Simulation summary

Zr2La3N4 (space group No. 164) by LAK => E_form -1.44 eV/atom
Co4Si3Ge5 (space group P-43m) by PET-OMAD-S (machine-learned potential) => compression modulus 156 GPa
SnLiCsS2 (space group No. 12) by PBEsol => transverse acoustic velocity vT in polycrystalline form 1.437 km s⁻¹, elastic-constant Debye temperature TD 157.3 K
NiSn4 (space group I4/mmm), +1.2% biaxial strain in the (001) plane by SCAN => density of states within about 0.2 eV of the Fermi energy 0.475 states/eV per atom
ZnNiAgLa (space group No. 160) by HSE06 => E_form -0.26 eV/atom
15R-SiC (space group R3m) by HSE06 (remark: without LO-TO splitting) => highest optical phonon frequency at Γ 960 cm^-1; vs expt.: highest zone-centre phonon = 965 cm⁻¹ (15R, Raman)
ScNbO4 (scandium niobate) (space group No. 12) by LDA => computed lowest direct bandgap 3.718 eV; vs expt.: ScNbO4 (monoclinic wolframite-type, P2/c): band gap = 4.8 eV (powder, UV-vis diffuse reflectance)
Sr2BaBN3 (space group P4/mmm) by HSE06 => mass per unit volume 4.545 g/cm³, mean nearest-neighbor separation 2.017 Å, lattice parameter along the a axis 3.947 Å, lattice constant c 8.569 Å, average distance from the Ba site to its 6 nearest neighbors 2.839 Å
Cu2NaPSe4 (space group No. 121) by HLE17 (remark: doubtful) => hole effective mass (harmonic mean over directions) 1.112 mₑ
ZnSiN2 (zinc silicon nitride) (space group No. 156) by PBEsol => elastic-constant Debye temperature TD 672.6 K
2H-barium nickelate (space group No. 194), ε_biax = +0.75% in the (10-10) plane by HSE12s => computed lowest direct bandgap 3.505 eV
MgPd3Ag2 (space group P-3m1) by r2SCAN+rVV10 => E_form -0.31 eV/atom
Ga2BN2P (space group Imm2), -1% uniaxial strain along [001] by AM05 => computed bandgap energy 1.39 eV
BaMgCd (space group P-6m2) by HSE06 => E_form -0.19 eV/atom
CdAg2GeS2Te2 (space group No. 42) by LAK => computed lowest direct bandgap 0.365 eV
SnMg2GeO6 (space group No. 146) by optPBE-vdW => V/N 10.9 A^3/atom
WNiB2 (space group No. 6) by RPA@r2SCAN => formation energy referenced to the Cmcm phases of WB and NiB 44.83 meV atom⁻¹
AlCuMg (space group No. 189) by r2SCAN => E_form -0.13 eV/atom
Ga2In2STe3 (space group No. 6) by rVV10 => Hill-averaged shear modulus GH 12.99 GPa, VRH-averaged elastic modulus E 32.98 GPa, ω_max(Γ) of the simulation cell 247.8 cm^-1, Poisson's ratio (Hill) 0.269
Al3Zn (space group No. 12) by PBEsol => density of states within about 0.2 eV of the Fermi energy 0.362 states/eV per atom, average Fermi velocity 12.32 10⁵ m/s, Hill-averaged shear modulus GH 31.40 GPa, VRH-averaged elastic modulus E 83.69 GPa, intraband plasma frequency ωp (isotropic average) 11.02 eV, (ρλ)_avg over directions 5.880 10⁻¹⁶ Ω m²
Mg3Ga2O6 (space group R3m) by MACE-MPA-0 (machine-learned potential) => c44 49.86 GPa, Poisson's ratio (Hill) 0.356, isotropic aggregate VP 7.104 km s⁻¹, transverse acoustic velocity vT in polycrystalline form 3.358 km s⁻¹, elastic-constant Debye temperature TD 498.2 K
GaCu2Ag4 (space group No. 139) by PET-OMat-S (machine-learned potential) => compression modulus 88 GPa
AgPdZr4 (space group No. 65) by PBEsol => V/N 20.0 A^3/atom
InCs2Sb (space group No. 38) by revTPSS => E_form -0.32 eV/atom